* Be32Se31S (P-43m): r²SCAN volume 17 Å³/atom
* LiHfGe (I4/mmm): r²SCAN volume 17 Å³/atom
* DyScSb (P4/nmm): r²SCAN volume 26 Å³/atom
* MgPtIn (F-43m): r²SCAN volume 21 Å³/atom
* ZrNb3C4 (R-3m): GGA-PBEsol volume 11 Å³/atom
* Mg2Ru3O8 (C2/m): r²SCAN volume 11 Å³/atom
* Mn2In2Ge (P-3m1): r²SCAN volume 20 Å³/atom
* Sc4V23PdGe24 (C2): r²SCAN volume 15 Å³/atom
* defect chalcopyrite CdIn2Se4 (I-4): r2SCAN+rVV10 volume 29 Å³/atom
* Mg2SnGe(SO4)6 (R3): r2SCANh volume 13 Å³/atom
* ordered SiSe0.0625S1.9375 (C2): B3LYP volume 24 Å³/atom
* TbMn2Ge2 (I4/mmm): r²SCAN volume 18 Å³/atom
* BaSrZnWO6 (I-4), no spin: HSE volume 13 Å³/atom
* MgHfCo4 (F-43m): r²SCAN volume 13 Å³/atom
* TlBi7Ge6O24 (R3): r2SCANh volume 15 Å³/atom
* RbCu2TaSe4 (Ama2): r²SCAN volume 27 Å³/atom; vs lab value: volume = 26.66 Å³/atom (diffraction)
* Na2ZnSnS4 (Pc): r²SCAN volume 25 Å³/atom
* Gd4Mg3Rh2 (P2/m): r²SCAN volume 25 Å³/atom
* LaAgAs2 (Pbcm): r²SCAN volume 23 Å³/atom
* CaHf4N6 (C2/m): r²SCAN volume 13 Å³/atom
* monoclinic Ag2Mo2O7: r²SCAN volume 13 Å³/atom; vs lab value: Ag2Mo2O7 (P-1): volume = 13.37 Å³/atom (diffraction)
* Mg5Pd2 (P6_3/mmc): r²SCAN volume 19 Å³/atom; vs lab value: volume = 18.86 Å³/atom (diffraction)
* ZrTi4N2 (R-3m): r²SCAN volume 14 Å³/atom
* Cu18Sc17InO36 (P-3m1): r2SCANh volume 13 Å³/atom
* Li6CaCl8 (Fm-3m): r2SCAN+rVV10 volume 19 Å³/atom
* CaMnC (P4_2/nnm): r2SCAN+rVV10 volume 17 Å³/atom
* Er2CO (R-3m): r²SCAN volume 15 Å³/atom
* SmPd2Ga (Pnma): r²SCAN volume 19 Å³/atom
* LaSbTe (P4/nmm): r2SCAN+rVV10 volume 31 Å³/atom
* Y3SbO7 (Cmcm): r²SCAN volume 13 Å³/atom
* YPtAl (Pnma): r²SCAN volume 20 Å³/atom
* CaMg2F6 (C2/m): r²SCAN volume 13 Å³/atom